Simulation summary

Calculations on orthorhombic FeCe3C3 (Cmcm) with r²SCAN yield a largest atomic magnetic moment of 1.60 Bohr magnetons, a magnetization of 0.30 T, a magnitude of the spin polarization at the Fermi level of 21 % and an energy advantage of parallel spin alignment over the best alternative arrangement of 4 meV per magnetic atom.
Calculations on orthorhombic Ni3Fe13 (Amm2) with r²SCAN yield a shear modulus μ of 70 GPa and an elastic modulus of 186 GPa.
With HSE, we obtain for monoclinic AuP2 (P21/c) a calculated smallest direct gap of 0.73 eV and a calculated SOC-corrected band gap of 0.51 eV.
With r²SCAN, we obtain for orthorhombic Pd3Ca2 (Cmce) a bulk modulus B of 76 GPa.
Calculations on tetragonal Al4RhTb2Si2 (I4/mmm) with r²SCAN (remark: 4f levels left out) yield a calculated bandgap of 0.00 eV.
Calculations on rhombohedral Sr3(BO3)2 (strontium orthoborate) (R-3c) with HSE yield a calculated smallest direct gap of 6.32 eV.
With r²SCAN+rVV10, we obtain for the (20-1) surface of CuSbTe (C2/m) a work function Φ of 4.87 eV.
Calculations on orthorhombic InAgTeSe (I212121) with r²SCAN+rVV10 yield a shear modulus μ of 13 GPa and an elastic modulus of 35 GPa.
Calculations on Th2Au2In (P4/mbm) (face: (0 0 1)) with r²SCAN yield a surface energy γ of the (001) face with its energetically favored termination of 1.32 J/m^2 and a work function of the most stable (001) termination of 4.23 eV.
Calculations on SnRe2O8 (P-3m1) with r²SCAN yield a density of 5.51 g/cm³, an E_compound − E_competing phases of 152 meV per atom and a cohesive energy of the solid of 5.38 eV per atom.
Calculations on triclinic AuLa4Si5O18 (P1) with HSE yield a calculated bandgap of 2.48 eV.
With HSE06+D3, we obtain for monoclinic GeSe15O32 (Cm) a calculated SOC-corrected band gap of 4.24 eV, a density of 4.32 g/cm³ and an E_compound − E_competing phases of 55 meV per atom.
With the study of a defect (r²SCAN, against HSE06's band edges, with one trapped carrier's self-interaction removed), we obtain for the Ga_Ti defect in geikielite (magnesium metatitanate) a formation energy of the defect with the Fermi level at mid-gap, under growth conditions that favour it of 0.68 eV.
With r²SCAN, we obtain for the beta-rubidium oxalate (101) surface a specific surface energy of 0.23 J/m^2.
With r²SCAN, we obtain for triclinic TiAl2Ca3Si3O13F2 (P-1) an E_form of -3.40 eV per atom.
With r²SCAN, we obtain for the hexagonal Ag3Pd2Sr (0001) surface (P6/mmm) a specific surface energy of 1.05 J/m^2.
With GGA-PBEsol, we obtain for tetragonal SnHfY (I4/mmm) a bulk modulus B of 79 GPa.
Calculations on monoclinic Ag3SrSb2 (C2/m) with r²SCAN yield a net spin moment of 0.00 μB/atom.
With a hydrogen-like model (on r²SCAN's band mass), we obtain for interstitial Na in zinc-blende GaN (F-43m) (remark: a hydrogen-like estimate) a donor ionization energy of 0.03 eV and a distance of the deepest charge transition level from the closer band edge of 0.03 eV.
With the study of doping limits (r²SCAN+rVV10, against HSE06's band edges), we obtain for orthorhombic ZnBa2Se3 (Pnma) an n-type doping limit (E_CBM − E_F) of 0.32 eV and a p-type doping limit above the VBM of -0.14 eV.
Calculations on monoclinic PdNa2F5 (P21/c) with HSE yield a calculated bandgap of 3.02 eV.
With r²SCAN, we obtain for the (001) surface of YNi3Si2 (C2/m) a specific surface energy of 1.97 J/m^2.
With the study of a defect in HSE06 (with r²SCAN+rVV10's lattice and size correction), we obtain for the As_i defect in monoclinic Ti3Pb2O8 (C2/m) a donor level below the CBM (HSE06) of 1.12 eV, a defect acceptor charge transition level (CTL) relative to E_V from the HSE06 hybrid functional of 1.76 eV and a HSE06 trap depth of the deepest defect level, relative to the nearest band edge of 1.12 eV.
Calculations on orthorhombic InLuO3 (Ibca) with HSE yield an E_form of -2.63 eV per atom.
With r²SCAN, we obtain for the rhombohedral In2CuNa2 (0001) surface (R-3m) a specific surface energy of 0.16 J/m^2.
With r²SCAN, we obtain for monoclinic Nb32Mg15PbO96 (C2) an atomic volume of 11.5 Å³/atom.
With r²SCAN, we obtain for tetragonal Re2NdSi2B (P4/mmm) a density of 10.21 g/cm³, an E_compound − E_competing phases of 34 meV per atom and a Fermi-level density of states of 0.47 per eV per atom.
With the RPA on formation and cohesion (on r²SCAN's orbitals), we obtain for CsCl-type RuHf a RPA-calculated E_form of -0.84 eV per atom and an E_coh (RPA) of 7.30 eV per atom. In experiments on it, the formation enthalpy is -183.6 kJ/mol (calorimetry).
Calculations on K2SnSe3 (P-1) with HSE06+D3 yield an E_form of -1.03 eV per atom.
Calculations on the rhombohedral Al7Ca2 (11-29) surface (R-3m) with DFT-LDA yield a specific surface energy of 0.96 J/m^2.
Calculations on the (100) surface of Mg2CdTeSe2 (Cmc21) with r²SCAN yield a specific surface energy of 0.34 J/m^2.
Calculations on the hexagonal Al3AuNb2 (10-10) surface (P63/mmc) with r²SCAN yield a specific surface energy of 2.02 J/m^2.